DFT results

orthorhombic Ni3V2O8 (Cmce) by r2SCAN+U (remark: without scattering by spins) → BTE-calculated LTC along the a axis at 300 K using r2SCAN+U 12.93 W/(m K), lattice contribution to the thermal conductivity along b at 300 K (Peierls–Boltzmann equation, r2SCAN with a Hubbard U correction) 10.59 W/(m K), lattice thermal conductivity along the c axis at 300 K (BTE, r2SCAN+U) 13.94 W/(m K), maximum directional κ_L at 300 K from the r2SCAN+U phonon Boltzmann transport equation 13.94 W/(m K), average κ_L at 300 K without isotope scattering (r2SCAN+U, phonon BTE) 12.59 W/(m K)
monoclinic Ca11Al14O32 (C2) by HSE06 → magnetic moment 0.0 Bohr magnetons per atom
monoclinic SnV3O9 (Cc) by r2SCAN+U → calculated band gap 1.5 eV
orthorhombic TiAsTe (Immm) by r2SCAN → volume per atom 20 Å3/atom [experiment: volume 20.00 Å³/atom (153 K, diffraction)]
B2 PdBe (Pm-3m) by r2SCAN → ρ(300 K) 10 μΩ cm
cubic BaPtAs by PBEsol → ρ(300 K) 148 μΩ cm
orthorhombic MnCoAs (Pnma) by r2SCAN → volume per atom 13 Å3/atom
cubic La4Os6O19 (I23) by r2SCAN → LSPR quality factor −ε′/ε″ (λ = 633 nm) 0.00, reflectance at 633 nm 16 %, avg. imaginary dielectric constant from band-to-band transitions (800–2500 nm) 8.2, mean absorption cross section per unit volume of a small sphere in water at wavelengths from 700 to 1350 nm 8.1 μm² per μm³, mean absorption cross section per unit volume of a small sphere in water at wavelengths from 400 to 700 nm 3.7 μm² per μm³
antiperovskite Mg3SbN by r2SCAN → mass density 4.23 g/cc, decomposition energy ΔE_d (compound minus competing phases) -37 meV per atom, cohesive energy (E_coh) 3.25 eV atom⁻¹
monoclinic KCu4MgV3O13 (P2_1/m) by r2SCAN+U → minimum optical phonon frequency at q = 0 -13 cm-1
monoclinic Sc6GeSe5 (C2/m) by r2SCAN → clean-limit λ_L (r2SCAN, SOC-corrected where applicable) 56 nm, coherence length ξ of the defect-free superconductor from r2SCAN, with any correction for spin-orbit interaction 2889 nm, λ_ep⟨(ħω)²⟩ in r²SCAN, including any correction for spin–orbit coupling 160 meV², logarithmic average phonon frequency ω_log in r2SCAN, including any spin-orbit correction 18.4 meV, depairing critical current density in the clean limit 1.11 MA/cm²
Sm-type Li(0001) slab by r2SCAN+rVV10 → surface energy 0.6 J m-2
cubic Cs2KMoF6(110) slab (Fm-3m) by r2SCAN+U → surface energy 0.4 J m-2
monoclinic Sc8RuAg2(100) slab (C2/m) by r2SCAN → surface energy 1.2 J m-2
orthorhombic Hf2Sb3Te (Pnnm) by r2SCAN+rVV10 → mass density 9.63 g/cc, decomposition energy ΔE_d (compound minus competing phases) 115 meV per atom, cohesive energy (E_coh) 4.56 eV atom⁻¹, density of states at the Fermi level 0.28 per eV per atom
tenorite (CuO) by r2SCAN+U → bulk modulus K 112 GPa
hexagonal Li2Co3NbO8 (P6_3mc) by r2SCAN+U → volume per atom 9 Å3/atom
monoclinic Ir2BrCl5 (Cm) by r2SCAN → magnetic moment 0.0 Bohr magnetons per atom
chalcopyrite CuAlSe2 by HSE06 → calculated band gap 2.3 eV [experiment: band gap 2.67 eV (chalcopyrite, 298 K)]
monoclinic Cs3TmS3 (C2/m) by HSE06 (remark: 4f levels left out) → calculated band gap 3.5 eV
ZnGeF6 (R-3) by Boltzmann equation in r2SCAN → coherence fraction κ_C/(κ_P + κ_C) at 300 K from r2SCAN BTE calculations 5.56 %, ratio of κ_L in the most conductive direction to that in the least conductive at 300 K (Boltzmann transport, r²SCAN) 1.37, minimum principal component of κ_ph(300 K) from the BTE at the r²SCAN level 5.15 W/(m K), r2SCAN Boltzmann-equation mean phonon linewidth relative to frequency at 300 K 2.79 %, average κ_L (r2SCAN, 300 K) 5.78 W/(m K)
monoclinic CuGaTeS (Cc) by HSEsol → ΔH_f -0.5 eV atom⁻¹
Ga2GeTe (I-42d) by r2SCAN → d_h 0.0 pC/N, largest shear component of the piezoelectric tensor d_ij 9.6 pC/N, maximum thickness-shear electromechanical coupling coefficient k² 2.4 %
tetragonal Hg2SnGeAs4 (I-4) by r2SCAN, intrinsic part, bands filled at 300 K → unconventional spin Hall conductivity (r²SCAN, spin polarisation along the spin flow) 31 ħ/e S/cm, spin Hall conductivity (r2SCAN) 22 ħ/e S/cm